Simulation summary

rhombohedral magnesium telluride (#160) was studied in PET-MAD-S 1.6+D3(BJ) (machine-learned potential), where its volume equals 33.1 Å³/atom. When MgTe (P63mc) is measured, the volume is 32.42 Å³/atom (diffraction).
Within r2SCAN+rVV10, karrooite (magnesium dititanate) (#63) is found to have a volume of 11.3 Å³/atom. Measurements on it find a volume of 11.37 Å³/atom (diffraction).
hexagonal CuSrGe (#194) was studied in LDA, where its density of states within about 0.2 eV of the Fermi level equals 0.795 states/eV per atom.
Within r2SCAN+D3(BJ), monoclinic In3AlSe8 (#8) is found to have a density of 5.509 g/cm³, a mean distance to the nearest neighbour of 2.515 Å, a lattice constant a of 22.47 Å, a lattice constant b of 3.837 Å, a lattice constant c of 7.153 Å and a β of the conventional cell of 101.3 °.
rhombohedral IrAgS2 (#166) was studied in PBEsol, where its energy of formation equals -0.32 eV/atom.
Within optPBE-vdW, monoclinic Bi2Sb2SSeTe4 (#8) (+2% uniaxial deformation along [001]) is found to have an energy relative to the unstrained cell of 1.909 meV/atom and a uniaxial stress, positive in tension of 0.946 GPa.
Within r²SCAN, Pb2ZnSnSe4 (P2/m) is found to have a volume of 26.1 Å³/atom.
monoclinic ZnAg2SiS3Se (#8) was studied in LAK (remark: doubtful: it includes the strain energy of another functional's geometry), where its energy of formation equals -0.62 eV/atom.